wolframite-type nickel molybdate, at 20 GPa | mTASK | magnetization M 0.3 Bohr magnetons per atom
bismuth oxyselenide (I4/mmm, No. 139), -2.4% [100] uniaxial strain | PBEsol | orientationally averaged effective hole mass (harmonic average) 0.448 m_0 | elastic strain energy 4.195 meV per atom | stress along the uniaxial loading direction (positive for tension) -2.955 GPa [experimental value: unstrained Bi2O2Se (I4/mmm): hole mass 2.41 m_e (single crystal, longitudinal, ARPES)]
Cd3MnS2Se2 (R-3m) | MACE-MPA-0 (machine-learned potential) (remark: without LO-TO splitting) | maximum zone-center phonon frequency (no LO-TO splitting) 236 cm⁻¹
K2GeBr4 (I4/mmm, No. 139) | HSE06 | calculated direct gap E_g,dir 1.683 eV | orientationally averaged effective hole mass (harmonic average) 0.166 m_0
NbZr2SiC4 (P3m1, No. 156) | N12 | formation energy 0.1 eV atom⁻¹
BiInSb2Te6 (C2, No. 5), Imm2 configuration, 67% heteroatomic pairs | HSE06 | calculated VBM–CBM gap 0.0 eV
Cs2AlGaC4O12 (P-1), -1% uniaxial strain along [100] | RS-DDH | calculated VBM–CBM gap 8.0 eV
Pd3Pt3Ge8 (P2/m, No. 10) | WC | near-Fermi-level density of states (DOS, window half-width ≈ 0.4 eV) 0.358 states/eV per atom